Simulation summary

Measurements on Bi2Pd (I4/mmm) find a band gap of 0 eV (a metal, no gap).
Q: What does PBEsol give for Bi2Pd (space group I4/mmm)?
A: The calculated bandgap is 0.0 eV.

Experiment gives Bi2Te3 (R-3m) a band gap of 0.15 eV (300 K).
Task: estimate the LDA (VWN) result for bismuth telluride (space group R-3m).
Answer: calculated bandgap 0.2 eV

Q: What does r2SCAN give for Cd1 Te2 Zn1 (space group P-4m2)?
A: The calculated bandgap is 1.5 eV.

Task: estimate the HSE06@PBE result for the (11-20) facet of Al2 In1 Sb3 (space group P3m1) (4.5 Å thick).
Answer: calculated bandgap 1.9 eV

Task: estimate the HSE06@PBE result for the (100) surface of In2GaN3 (space group Cmc21) (5.2 Å film).
Answer: calculated bandgap 1.1 eV

Task: estimate the HSE06 result for the (11-20) facet of lutetium fluoride (space group P-3m1) (7.7 Å thick).
Answer: calculated bandgap 8.7 eV

Q: What does WC give for Co6 Nb1 Ta1 (space group Amm2)?
A: The calculated bandgap is 0.0 eV.

Q: What does HSE06@PBE give for a two-dimensional crystal of Bi3 Sb1 Te6 (space group Cm) (2 layers thick)?
A: The calculated bandgap is 0.8 eV.

As measured, WS2 (3-layer polytype, R3m) has an optical gap of 1.7 eV (nanostructure, 2 layers, photoluminescence).
Q: What does r2SCAN+rVV10 give for a two-dimensional crystal of 3R-tungsten disulfide (space group R3m) (1 layer thick)?
A: The calculated bandgap is 2.1 eV.

In experiments on bulk Rh (Fm-3m), the band gap is 0 eV (a metal, no gap).
Task: estimate the PBEsol result for the (10-11) facet of hcp rhodium (8.2 Å thick).
Answer: calculated bandgap 0.0 eV

Q: What does HSE06 give for Cd4 S1 Se3 (space group P-43m)?
A: The calculated bandgap is 1.7 eV.

Q: What does WC give for K2WBr3Cl3 (space group Fmm2)?
A: The calculated bandgap is 0.0 eV.

In experiments on SiO2 (amorphous, fused silica), the band gap is 9.0 eV (298 K).
Task: estimate the PBEsol result for alpha-cristobalite SiO2 (space group P41212).
Answer: calculated bandgap 5.6 eV

Task: estimate the optB86b-vdW result for the (110) facet of Co1 Fe1 Mn1 Pt1 (space group P4mm) (8.0 Å thick).
Answer: calculated bandgap 0.0 eV

In the lab, Te (P3121) shows a band gap of 0.32 eV (hexagonal, electrical conductivity).
Q: What does HSE06 give for trigonal tellurium?
A: The calculated bandgap is 0.6 eV.

Q: What does PBE give for the (100) facet of Al1 In2 N3 (space group Cmc21) (10.3 Å thick)?
A: The calculated bandgap is 0.8 eV.

Task: estimate the HSEsol result for the (010) facet of magnesium metavanadate (space group C2/m) (5.2 Å thick).
Answer: calculated bandgap 4.1 eV

Experiment gives ZrTiO4 (alloy, Pbcn) a band gap of 3.65 eV (diffuse reflectance at room temperature).
Q: What does HSEsol give for zirconium titanate (space group I-4m2)?
A: The calculated bandgap is 3.6 eV.

Q: What does PBEsol give for the (11-20) facet of Br3 Cs2 Na1 (space group P-3m1) (9.5 Å thick)?
A: The calculated bandgap is 3.9 eV.

Task: estimate the PBE0@PBE result for the (10-10) surface of Rb2LiRhCl6 (space group P-3m1) (17.9 Å film).
Answer: calculated bandgap 4.1 eV

Task: estimate the r2SCAN result for Hf3NbTi4Si8 (space group Pmm2).
Answer: calculated bandgap 0.0 eV

Q: What does HSE06@PBE give for Ge2 N4 Sn1 (space group Pm)?
A: The calculated bandgap is 2.4 eV.

Task: estimate the HSE03 result for the (11-20) facet of Si3 Sn1 (space group P3m1) (4.1 Å slab, dangling bonds saturated with H).
Answer: calculated bandgap 3.2 eV

Task: estimate the HSE06 result for S3 Se1 Sn2 (space group P-3m1).
Answer: calculated bandgap 2.0 eV